r2SCAN meta-GGA run on Ca2HfZrSb2P2 [P2/m] finished: atomic volume = 24.8 Å³/atom
DFT (PBEsol) run on BaLu3 [P4/mmm] finished: atomic volume = 32.1 Å³/atom
PET-OMAD-S (machine-learned potential) run on Hf2Ti2CN [Cmmm] finished: incompressibility = 184 GPa
r²SCAN+SOC run on Fr2K3I2Br3 [C2/m] finished: atomic volume = 46.5 Å³/atom
SOGGA11 run on NiSn2Pb2 [Immm] finished: density of states within about 0.4 eV of the Fermi energy = 0.543 states/eV per atom, maximum zone-centre phonon frequency ω_max of the modelled cell = 182.5 cm^-1
PET-MAD-S 1.6 (machine-learned potential) run on Li2CaSiSe4 [I-4] finished: ΔHf = -1.26 eV per atom
DD-r²SCANH run on Ga2AlN3 [P3m1], +3% uniaxial strain along [0001], other dimensions held finished: theoretical smallest valence-to-conduction band gap at the same k-point = 3.773 eV; vs expt.: Ga2AlN3 (alloy, P63mc): band gap = 4.09 eV (film, photoluminescence peak)
DFT (PBEsol) run on Pb3CdSTe3 [Amm2] finished: incompressibility = 33 GPa